{"compound": "ZnGa2Se2S2", "space_group": "P1, #1", "method": "DFT-r2SCAN", "refractive index n for polarisation along θ = 80° from z, φ = −177° from x": 2.450, "refractive index n for polarisation along θ = 77° from z, φ = 91° from x": 2.466, "refractive index n for polarisation along θ = 17° from z, φ = −50° from x": 2.499}
{"compound": "GaS", "space_group": "R3m", "method": "r2SCAN and r2SCAN+rVV10", "no": 2.531, "refractive index for light polarized along the c axis": 2.214, "experimental value": "GaS (P63/mmc): refractive index = 2.715 (at 633 nm); GaS (beta, hexagonal layered, P63/mmc): refractive index = 2.79 (single crystal, at 570 nm, in the basal plane, 300 K, optical transmission and reflection)"}
{"compound": "Sm3Si6N11", "space_group": "P4bm, #100", "method": "DFT-r2SCAN", "no": 2.253, "refractive index for light polarized along the c axis": 2.191}
{"compound": "Ca2W3O8", "space_group": "Cm", "method": "r2SCAN and r2SCAN+U", "refractive index n for polarisation along θ = 73° from z, φ = 0° from x": 1.953, "refractive index n for polarisation along θ = 17° from z, φ = 180° from x": 2.522, "refractive index for light polarized along the b axis": 2.634}